In the lab, unstrained CdTe (F-43m) shows a volume of 34.01 Å³/atom (diffraction). With DFT (PBEsol), we obtain for zinc blende CdTe (F$\bar{4}$3m, No. 216) (+1.5% biaxial strain in the (001) plane) a volume of 34.5 Å³ per atom.

Calculations on Nb$_{2}$MoRu (P4/mmm, No. 123) with DFT (r2SCAN) yield a volume of 16.2 Å³ per atom.

In experiments on LaCd (Pm-3m) at ambient pressure, the volume is 29.89 Å³/atom (diffraction). With revTPSS, we obtain for CsCl-type LaCd (Pm-3m) (at 2 GPa) a volume of 28.0 Å³ per atom.

Measurements on RuSe2 (Pa-3) find a volume of 17.42 Å³/atom (diffraction). Calculations on RuSe$_{2}$ (Pa$\bar{3}$, No. 205) with PET-OMAD-S (machine-learned potential) yield a volume of 17.2 Å³ per atom.

Calculations on Ti2AlN (P63/mmc) (at 10 GPa) with PET-OMAD-S (machine-learned potential) yield a volume of 12.1 Å³ per atom.

In experiments on ZrC (Fm-3m), the volume is 12.98 Å³/atom (298 K, diffraction). With DFT (r2SCAN), we obtain for rock-salt ZrC (Fm-3m) a volume of 13.1 Å³ per atom.

Calculations on WRuN (R3m, No. 160) with DFT (r2SCAN) yield a volume of 11.6 Å³ per atom.

In experiments on PtSn (P63/mmc), the volume is 19.91 Å³/atom (diffraction). With DFT (PBE), we obtain for NiAs-type PtSn (P63/mmc) a volume of 21.2 Å³ per atom.

Measurements on Nb (Im-3m) find a volume of 18.07 Å³/atom (diffraction). Calculations on Nb (Im$\bar{3}$m, No. 229) with DFT (PBE) yield a volume of 18.1 Å³ per atom.

As measured, unstrained Mg2Si (Fm-3m) has a volume of 21.34 Å³/atom (diffraction). Calculations on β-Mg$_{2}$Si (-1.2% uniaxial strain along [111]) with DFT (r2SCAN) yield a volume of 20.9 Å³ per atom.

When TiH2 (I4/mmm) is measured, the volume is 7.25 Å³/atom (diffraction). With DFT (PBEsol), we obtain for ε-TiH$_{2}$ a volume of 7.0 Å³ per atom.

With DFT (r2SCAN), we obtain for HfNbB$_{2}$ (R$\bar{3}$m, No. 166) a volume of 13.1 Å³ per atom.

In the lab, Li2O (Fm-3m) shows a volume of 8.22 Å³/atom (diffraction). Calculations on Li2O (Fm-3m) with DFT (PBEsol) yield a volume of 8.0 Å³ per atom.

Calculations on antiperovskite MgCNi$_{3}$ (at 12 GPa) with DFT (PBEsol) yield a volume of 10.2 Å³ per atom.

Calculations on Ti$_{3}$W$_{3}$Al$_{2}$ (R32, No. 155) with DFT (PBE) yield a volume of 16.1 Å³ per atom.

With DFT (LDA), we obtain for Ru2CuAl (I-4m2) a volume of 12.8 Å³ per atom.

With DFT (r2SCAN), we obtain for GeSi$_{3}$ (P3m1, No. 156) a volume of 20.7 Å³ per atom.

Measurements on unstrained AlAs (F-43m) find a volume of 22.67 Å³/atom (diffraction). With GFN1-xTB (tight binding), we obtain for zinc blende AlAs (F$\bar{4}$3m, No. 216) (-3.6% uniaxial strain along [110]) a volume of 21.4 Å³ per atom.

Experiment gives InP (F-43m) at ambient pressure a volume of 25.27 Å³/atom (diffraction). With SCAN, we obtain for cubic InP (F$\bar{4}$3m, No. 216) (at 8 GPa) a volume of 23.2 Å³ per atom.

In experiments on Pt (Fm-3m) at ambient pressure, the volume is 15.09 Å³/atom (diffraction). Calculations on fcc Pt (at 3 GPa) with DFT (r2SCAN) yield a volume of 15.1 Å³ per atom.

Experimentally, VB2 (P6/mmm) has a volume of 7.93 Å³/atom (295 K, diffraction). With optB86b-vdW, we obtain for AlB2-type VB$_{2}$ (P6/mmm, No. 191) a volume of 7.8 Å³ per atom.

Calculations on Zn4TeS3 (P-43m) with PET-MAD-S 1.6 (machine-learned potential) yield a volume of 21.7 Å³ per atom.

With DFT (PBEsol), we obtain for HgZnS$_{2}$ (P3m1, No. 156) a volume of 22.1 Å³ per atom.

As measured, LaHg2 (P6/mmm) has a volume of 25.83 Å³/atom (diffraction). Calculations on LaHg$_{2}$ (P6/mmm, No. 191) with PET-MAD-S 1.6 (machine-learned potential) yield a volume of 26.5 Å³ per atom.

In experiments on unstrained LaP (Fm-3m), the volume is 27.34 Å³/atom (diffraction). With DFT (PBEsol), we obtain for rock salt LaP (-1.5% uniaxial strain along [001]) a volume of 26.4 Å³ per atom.

Experimentally, LaAlO3 (R-3c) at ambient pressure has a volume of 11.05 Å³/atom (diffraction). Calculations on rhombohedral LaAlO3 (R-3c) (at 4 GPa) with SCAN yield a volume of 10.6 Å³ per atom.

Calculations on WC-type MoC (+0.75% uniaxial strain along [11-20]) with DFT (PBE) yield a volume of 10.4 Å³ per atom.

With DFT (LDA), we obtain for Rb$_{6}$TeSe$_{2}$ (Immm, No. 71) a volume of 41.8 Å³ per atom.

Measurements on unstrained Li3Au (Fm-3m) find a volume of 15.64 Å³/atom (diffraction). Calculations on Li$_{3}$Au (Fm$\bar{3}$m, No. 225) (+3% uniaxial strain along [001]) with DFT (PBE) yield a volume of 15.5 Å³ per atom.

Calculations on ScAlGaN$_{3}$ (P3m1, No. 156) with DFT (PBEsol) yield a volume of 9.6 Å³ per atom.

Experimentally, NaNCO (R3m) has a volume of 13.93 Å³/atom (diffraction). With PET-MAD-S 1.6 (machine-learned potential), we obtain for NaNCO (R3m) a volume of 13.9 Å³ per atom.

Calculations on Nb$_{2}$CAs MAX phase with MACE-MPA-0 (machine-learned potential) yield a volume of 14.6 Å³ per atom.